How well do first-principles methods describe C15 LuRh2 (Fd-3m)?

Superconducting temperature: calculated: isotropic Eliashberg theory in r2SCAN 0 K; r2SCAN 0 K; anisotropic Eliashberg theory in r2SCAN 0 K | lab: 1.3 K (Laves); 1.27 K (C15)
Band gap: calculated: PBE 0.00 eV; r2SCAN+rVV10 0.00 eV; LDA 0.00 eV; PBEsol 0.00 eV; r2SCAN 0.00 eV | lab: 0 eV (Laves, a metal, no gap)
Lattice constant a: calculated: r2SCAN 7.415 Å; LDA 7.304 Å; B3LYP 7.506 Å; RPBE 7.533 Å; HSE06+D3 7.305 Å; r2SCAN+rVV10 7.387 Å; r2SCAN0 7.374 Å; LAK 7.53 Å; HSEsol 7.342 Å; PBEsol 7.373 Å; PBE0 7.41 Å; PBE 7.474 Å; HSE06 7.408 Å; AM05 7.367 Å | lab: 7.412 Å (C15 Cu2Mg type); 7.355 Å (diffraction); 7.416 Å (diffraction); 7.404 Å (C15)
Volume: calculated: LAK 17.79 Å³/atom; AM05 16.66 Å³/atom; vdW-DF2 18.73 Å³/atom; PBE 17.4 Å³/atom; HSE06 16.94 Å³/atom; PET-OMat (a learned potential that was trained on PBE), at its own relaxed structure and not DFT's 17.31 Å³/atom; HSE06+D3 16.24 Å³/atom; vdW-DF3-opt2 16.97 Å³/atom; PBEsol 16.7 Å³/atom; LDA 16.23 Å³/atom; PBE0 16.95 Å³/atom; revPBE+D3 16.67 Å³/atom; PET-MAD (a learned potential that was trained on r2SCAN), at its own relaxed structure and not DFT's 17.04 Å³/atom; r2SCAN 16.99 Å³/atom | lab: 16.58 Å³/atom (diffraction)